{"formula": "VCl₃", "case": "ultrathin sheet, on the lattice of TiCl3", "xc": "DFT-r2SCAN", "maximum local spin moment [μB]": 1.881}
{"formula": "monoclinic C₅H₄O₃", "sg": "#14", "case": "at 8 GPa", "xc": "HSE06+D3", "average volume per atom [A^3/atom]": 7.6, "lab value": "C5H4O3 (P21/c) at ambient pressure: volume 9.97 Å³/atom (120 K, diffraction)"}
{"formula": "rhombohedral Sn₂HgZn₂Te₅", "sg": "#160", "xc": "DFT-r2SCAN", "crystallographic density Dx [g/cm³]": 5.604, "mean nearest-neighbor separation [angstrom]": 2.811, "length of lattice vector a [angstrom]": 4.418, "c-axis length [angstrom]": 63.47, "average of the 4 shortest interatomic distances from the Sn site [angstrom]": 3.131}
{"formula": "trigonal FeCoAl", "sg": "#156", "xc": "DFT-PBEsol", "formation enthalpy [eV atom⁻¹]": -0.38}
{"formula": "tetragonal MgMn₂Pt₉", "sg": "#123", "xc": "SevenNet-l3i5 (machine-learned potential)", "min. optical phonon freq. at Γ (imag. as negative) [cm-1]": 61.10}
{"formula": "monoclinic WTaMoCo₅", "sg": "#8", "xc": "PET-OMat-S (machine-learned potential)", "G_VRH [GPa]": 85.18, "E_VRH [GPa]": 228.4, "Poisson's ratio (Voigt–Reuss–Hill average)": 0.341, "vL (polycrystal) [km s⁻¹]": 5.323, "vt (polycrystal) [km s⁻¹]": 2.615, "Debye temperature ΘD from the average sound velocity [K]": 375.8}
{"formula": "Ti3MoCN", "sg": "Amm2", "xc": "RPA@r²SCAN", "remark": "doubtful: it includes the strain energy of another functional's geometry", "formation enthalpy [eV atom⁻¹]": -0.86}
{"formula": "Mn8Ge", "sg": "I4/mmm", "case": "-1.6% biaxial strain in the (001) plane", "xc": "PET-OMat-S (machine-learned potential)", "average volume per atom [A^3/atom]": 11.0}
{"formula": "Cd2Hg2ZnSe5", "sg": "I-4m2", "case": "-1% uniaxial strain along [001]", "xc": "DFT-PBEsol", "strain energy per atom [meV/atom]": 0.248, "stress along the uniaxial loading direction (positive for tension) [GPa]": -0.266}
{"formula": "Tl2Cu2ZrSe4", "sg": "C2/m", "xc": "SevenNet-0 (machine-learned potential)", "G_VRH [GPa]": 7.52, "E_VRH [GPa]": 20.09, "Poisson's ratio (Voigt–Reuss–Hill average)": 0.335, "vL (polycrystal) [km s⁻¹]": 2.053, "vt (polycrystal) [km s⁻¹]": 1.022, "Debye temperature ΘD from the average sound velocity [K]": 118.1}
{"formula": "tetragonal CaAgAsS₄", "sg": "#82", "xc": "DFT-r2SCAN", "formation enthalpy [eV atom⁻¹]": -0.71}
{"formula": "Cd7S3SeTe3", "sg": "R3m", "xc": "DFT-PBEsol", "average volume per atom [A^3/atom]": 23.2}
{"formula": "trigonal Cd₂Zn₂Se₃Te", "sg": "#156", "xc": "PET-OMat-S (machine-learned potential)", "incompressibility [GPa]": 45}
{"formula": "hexagonal LaFe₂Sn", "sg": "#194", "xc": "DFT-r2SCAN", "density of states within about 0.2 eV of the Fermi energy [states/eV per atom]": 0.676, "spin polarization near EF [%]": -47.40, "maximum local spin moment [μB]": 2.667}
{"formula": "cubic ordered Sn₀.₅Si₀.₅O₂", "sg": "#216", "xc": "rigid-ion Morse (force field)", "vL (polycrystal) [km s⁻¹]": 7.048, "vt (polycrystal) [km s⁻¹]": 3.004, "Debye temperature ΘD from the average sound velocity [K]": 357.9}
{"formula": "tetragonal AuGaSe₂", "sg": "#115", "xc": "DFT-PBEsol", "remark": "without LO-TO splitting", "highest phonon wavenumber at q = 0 (without LO–TO splitting) [cm-1]": 242}